Calculated properties

Calculations on monazite-type lead chromate with optB88-vdW yield a V/N of 14.8 Å^3/atom. Measurements on it find a volume of 14.67 Å³/atom (diffraction).

With r2SCANh, we obtain for barium gadolinium niobate double perovskite in I4/m, no. 87 a V/N of 15.3 Å^3/atom. Experiment gives it a volume of 15.33 Å³/atom (diffraction).